Simulation summary

| crystal | space group | case | theory | remark | result | measured |
|---|---|---|---|---|---|---|
| YGa2AlN4 | Cm | - | PET-MAD-S 1.6 (machine-learned potential) | - | modulus of rigidity (Hill average) 61.49 GPa; E_VRH 163.6 GPa | - |
| PdNiSi₂ | P2₁/m | biaxially strained by -1.5% in the (001) plane | DFT (PBEsol) | - | maximum first-shell bond length around silicon 2.720 Å; ε⊥ (normal to the (001) plane) 1.182 % | - |
| Fe2PtNi9 | Cmmm | -1.6% uniaxial strain along [100] | EAM (force field) | - | ΔE vs. the undeformed cell 1.944 meV atom⁻¹; σ (uniaxial, tension positive) -3.607 GPa | - |
| Ta₂VN₃ | P3 | at the lattice parameters of Ta₂NbN₃ | DFT (PBEsol) | - | DOS near EF (about ±0.4 eV) 0.205 states/eV per atom | - |
| KIn2CAs | P4mm | - | PET-OMat-S (machine-learned potential) | - | softest optical mode frequency at q = 0 (negative if unstable) 60.90 cm^-1 | - |
| Mg₂SnSe₂Te | P3m1 | at 1.5 GPa | HSE06@PBE | - | computed band gap 0.7 eV | - |
| MnCoPtNi | Pmmm | biaxially strained by +3% in the (001) plane | SevenNet-0 (machine-learned potential) | - | ΔE vs. the undeformed cell 6.260 meV atom⁻¹; mean in-plane stress (negative in compression) 2.469 GPa | - |
| Pt2Mo-type VNi₂ | Immm | +1.5% axial strain in the [100] direction | DFT-LDA | - | DOS near EF (about ±0.2 eV) 0.870 states/eV per atom; mean magnitude of the group velocity on the Fermi surface 3.380 10⁵ m/s | - |
| HfGeN₂ | P4/mmm | - | DFT (PBEsol) | - | elastic-constant Debye temperature TD 425.0 K | - |
| NaCl-type neodymium monotelluride | - | - | DFT (PBE) | - | atomic volume 33 Å^3/atom | volume = 30.50 Å³/atom (diffraction) |
| WO₃ (tungsten trioxide) | P4̄2₁m | - | DFT (PBE) | - | ΔHf -2.2 eV per atom | WO3 (monoclinic, P21/c): formation enthalpy = -842.7 kJ/mol (298 K) |
| Ga2PAs | P3m1 | - | DFT (PBEsol) | - | softest optical mode frequency at q = 0 (negative if unstable) 64.88 cm^-1 | - |
| BaSnN₂C₂S₂Cl₂ | Pm | biaxially strained by -1.6% in the (001) plane | HSE06@PBE | doubtful: the step to a band edge, which was taken from another method's bands, may not hold here | computed minimum direct energy gap 3.666 eV | - |
| ScCu₂ | I4/mmm | - | RPBE | - | atomic volume 16 Å^3/atom | - |
| TaCrMo₂P₄ | Pmm2 | - | PET-OMat-S (machine-learned potential) | - | modulus of rigidity (Hill average) 121.7 GPa; E_VRH 303.4 GPa; VRH Poisson's ratio 0.246; longitudinal wave speed cL in a polycrystal 6.743 km s⁻¹; transverse wave speed cT in a polycrystalline solid 3.912 km s⁻¹; elastic-constant Debye temperature TD 532.2 K | - |
| PbCdSeTe | R3m | - | DFT-LDA | without LO-TO splitting | highest Γ-point phonon frequency 135 cm^-1 | - |